When BaMg3Al2Si2O10F2 in C2 is calculated with DFT-HSE06, the heat of formation is -3.20 eV/atom. When monoclinic Ni(ClO3)2 in P21 (temperature: 300) is calculated with DFT-HSE06, the relative weight of the four-phonon channel in the scattering of phonons that carry heat, from HSE06-based Boltzmann transport at 300 K is 44.9 % and the cutoff MFP giving half of the total lattice thermal conductivity at 300 K by the BTE with the HSE06 hybrid functional is 14.7 nm. We ran DFT-r2SCAN on cubic Ru2HfSi in Fm-3m and found that its G is 122 GPa and its tensile modulus is 314 GPa. We ran r2SCAN with the gap of HSE06, with independent particles on orthorhombic Ga4OSe4 in Amm2 and found that its film extinction coefficient at 248 nm is 1.67 and its 248 nm refractive index (RI) of the film is 3.29. When an orthorhombic Ca5Hg6O11(001) slab in Cmcm is calculated with DFT-r2SCAN, the surface energy is 0.45 J m-2. When an orthorhombic ScIrS3(111) slab in Pnma is calculated with DFT-r2SCAN, the ionization potential (IP) is 5.37 eV. We ran G0W0 from r2SCAN, with spin-orbit coupling where it matters, at 300 K on TlYSe4 in I4/mcm (start: r²SCAN, carriers: electrons) and found that its conduction-band density of states mass from G₀W₀ is 1.61 m_e. We ran DFT-r2SCAN on delafossite CuScO2 in R-3m (temperature: 300) and found that its κ_L along the highest-κ direction at 300 K (r2SCAN, BTE) is 29.09 W m-1 K-1, its mean κ_lat at 300 K with no phonon–isotope scattering (r2SCAN phonon BTE) is 22.70 W m-1 K-1, its relative weight of four-phonon processes in the scattering of heat-conducting phonons at 300 K (r2SCAN Boltzmann transport) is 19.1 %, its Λ_50 at 300 K (phonon BTE, r2SCAN) is 79.9 nm, its BTE-calculated LTC along the a axis at 300 K using r2SCAN is 18.89 W m-1 K-1 and its component of the lattice thermal conductivity tensor along b at 300 K (DFT-r2SCAN, BTE) is 18.89 W m-1 K-1. When Na4ScAs in I4/mmm (spin-orbit: if heavy) is calculated with DFT-r2SCAN, the r2SCAN resistivity of a square wire of width 8 nm at 300 K, including any spin-orbit correction is 22.0 micro-ohm cm. We ran DFT-r2SCAN on RbBa3Ca12Nb16O48 in Fm-3 and found that its volume is 12.6 Å3/atom. When triclinic MgW4O12 in P1 is calculated with r2SCAN+U, the volume is 12.2 Å3/atom. When half-Heusler ScNiBi is calculated with DFT-r2SCAN, the calculated E_gap is 0.26 eV. We ran DFT-r2SCAN on the (001) surface of Mg5SiSb in P4/mmm and found that its surface energy is 0.26 J m-2. We ran r2SCAN+rVV10 on a tetragonal Ga2Te3(112) slab in I-42d and found that its surface energy is 0.42 J m-2. We ran DFT-r2SCAN on orthorhombic SbAs in Pnma and found that its calculated direct gap E_g^dir is 0.37 eV. When trigonal Ge2SbAsSe2 in P3m1 is calculated with DFT-r2SCAN, the compression modulus is 27 GPa. We ran DFT-r2SCAN on hexagonal Sr2(NO3)(OH)3 in P-62m and found that its magnetic moment per atom is 0.00 μB per atom. When a tetragonal Cd2NiO4(001) slab in P4122 (NSP calculation) is calculated with r2SCAN+U (remark: may be polar), the surface energy is 1.19 J m-2. When La2W3O12 in P-1 is calculated with r2SCAN0, the calculated E_gap is 7.24 eV. When NaC6 in Pmmm (spin-orbit: if heavy) is calculated with r2SCAN with the coupling to phonons, the γ (r2SCAN, with SOC correction if any) is 8.34 mJ/(mol K²). When T′-La2PdO4 in I4/mmm is calculated with DFT-r2SCAN, the volume is 14.8 Å3/atom. Measurements on it find a volume of 14.82 Å³/atom (diffraction). We ran Boltzmann equation in r2SCAN on trigonal ScAlTeO6 in P312 (temperature: 300) and found that its directionally averaged lattice contribution to the thermal conductivity at 300 K (DFT, r2SCAN) is 14.5 W m-1 K-1, its lowest directional κ_L at 300 K (r2SCAN, phonon BTE) is 11.58 W m-1 K-1, its highest-to-lowest directional ratio of lattice thermal conductivity κ_l at 300 K obtained by solving the BTE with r2SCAN force constants is 1.38, its average relative linewidth ⟨Γ/ω⟩ at 300 K from the r2SCAN phonon Boltzmann equation is 0.85 % and its proportion of κ_L due to wave-like phonon tunnelling at 300 K (Boltzmann equation, r2SCAN) is 1.30 %. When orthorhombic ScIn2S4 in Imma is calculated with r2SCAN+rVV10, the ρ is 4.15 g/cm³, the decomposition energy (negative if stable) is 83 meV atom⁻¹, the cohesive energy (E_coh) is 4.30 eV/atom and the density of states at the Fermi level is 0.39 per eV per atom. We ran DFT-r2SCAN on Cr2AlB2 MAB phase and found that its ρ is 5.40 g/cm³, its decomposition energy (negative if stable) is -12 meV atom⁻¹, its cohesive energy (E_coh) is 4.98 eV/atom and its density of states at the Fermi level is 0.56 per eV per atom.